First-principles data

| Crystal | Space group | System | Method | Remark | Result | experiment |
|---|---|---|---|---|---|---|
| Br2Cl3F3 | Cm, #8 | -3.6% [010] uniaxial strain | PBE+D3(BJ) | doubtful | electron band mass 1.01 m_e | - |
| In3GaSe4 | P3m1 | -2% biaxial strain in the (0001) plane | PET-OMAD-S+D3(BJ) (machine-learned potential) | - | strain energy 6.234 meV atom⁻¹; average in-plane stress (tensile positive) -1.945 GPa | - |
| Mn2HgSn | Pmmm, #47 | - | PBE | not the ground state | magnetic moment per atom 1.73 μB per atom | - |
| CuAu-ordered AlGaAs2 | P-4m2 | - | PBE | - | density 4.325 g/cm³; average nearest-neighbor distance ⟨dNN⟩ 2.484 Å; lattice constant a 4.062 Å; c-axis length 5.736 Å; average of the 4 shortest interatomic distances from the As site 2.486 Å | - |
| nickel monoaluminide | R-3m, #166 | initialized in the C2/m phase | PBEsol | - | electronic density of states near the Fermi level (within about 0.2 eV) 0.396 states/eV per atom; mean magnitude of the group velocity on the Fermi surface 6.297 10⁵ m/s; total energy with respect to the CuPt structure type 0.940 meV atom⁻¹ | - |
| antimony sulfoiodide | P2_1/m, #11 | - | PBE+D3(BJ) | - | cell volume per atom 31.7 Å3/atom | SbSI (Pnma): volume = 29.49 Å³/atom (diffraction) |
| CsCl-type NbRu | - | - | AM05 | - | electronic density of states near the Fermi level (within about 0.2 eV) 1.530 states/eV per atom; mean magnitude of the group velocity on the Fermi surface 3.454 10⁵ m/s | - |
| Ba3Fe2O5Te | P4/mmm, #123 | - | r2SCAN+rVV10 | doubtful: it includes the strain energy of another functional's geometry | ΔHf -2.24 eV atom⁻¹ | - |
| rutile zinc fluoride | P4_2/mnm, #136 | -3% [001] uniaxial strain | PET-OMat-S (machine-learned potential) | - | strain energy 3.914 meV atom⁻¹; applied uniaxial stress (σ > 0 for tension) -3.413 GPa | - |
| BiSbSeTe2 | - | sheet, +2% biaxial strain in its plane | rSCAN | - | electron band mass 0.11 m_e | - |
| ordered InP0.5As0.5 | F-43m, #216 | - | HSE06@PBE | - | calculated energy band gap 0.80 eV | - |
| Cs4BiTaCl12 | R-3m, #166 | (0001) plane strained biaxially by +1%, remaining dimensions unchanged | PBE0@PBE | - | calculated Eg (direct) 3.148 eV | - |